| compound | space group | system | method | remark | result | expt. |
|---|---|---|---|---|---|---|
| La$_{2}$RuAlO$_{6}$ | I4/m, no. 87 | uniaxial [001] strain of +1.2% | GGA-PBE | - | magnetic moment 0.10 μB/atom | - |
| alpha-Sr3P2O8 | R-3m | +1.6% biaxial strain in the (0001) plane, other dimensions held | DFT-LDA | without LO-TO splitting | highest Γ-point phonon frequency 1045 1/cm | unstrained Sr3P2O8 (R-3m): highest zone-centre phonon 1071 cm⁻¹ (powder, Raman) |
| HfSi3C4 | P3m1 | at 10 GPa | r²SCAN | - | harmonic average of the effective mass of holes over crystal directions 2.356 m_0 | - |
| Hf$_{2}$SnS$_{6}$ | - | 2D sheet | r²SCAN | - | conduction band minimum below the vacuum level 5.42 eV | - |
| GaAlNSb | R3m, no. 160 | - | GGA-PBEsol | - | D$_{calc}$ 5.222 g/cc; average nearest-neighbor distance 2.117 Å; unit-cell parameter a 3.594 Å; lattice parameter c 19.83 Å; average nearest-neighbor distance at the 4-coordinate N site 2.058 Å | - |
| Be$_{3}$MgO$_{4}$ | I$\bar{4}$2m, no. 121 | biaxially strained by -0.5% in the (100) plane | PBE+D3(BJ) | - | volume 7.9 A^3/atom | - |
| Ta | Fm$\bar{3}$m, no. 225 | - | DFT-LDA | - | near-Fermi-level density of states (DOS, window half-width ≈ 0.2 eV) 1.201 states/eV per atom; average v$_{F}$ 5.886 10⁵ m/s | - |
| bcc W | - | - | LDA (VWN) | - | total density of states (TDOS) at E$_{F}$ 0.454 states/eV per atom | - |
| Ni$_{8}$CO | P4/mmm, no. 123 | non-spin-polarized | GGA-PBEsol | - | volume 10.1 A^3/atom | - |
| ReSTe | R3m, no. 160 | biaxially strained by +2% in the (0001) plane | r2SCAN+rVV10 | - | computed E$_{g}$ 0.00 eV | - |
| Hg$_{2}$BiBr | R$\bar{3}$m, no. 166 | at 2 gigapascals | GGA-PBE | - | computed E$_{g}$ 0.00 eV | - |
| InGaPSb | Pmm2, no. 25 | biaxially strained by +2.4% in the (100) plane | PBEsol+D3(BJ) | without LO-TO splitting | highest Γ-point phonon frequency 307 1/cm | - |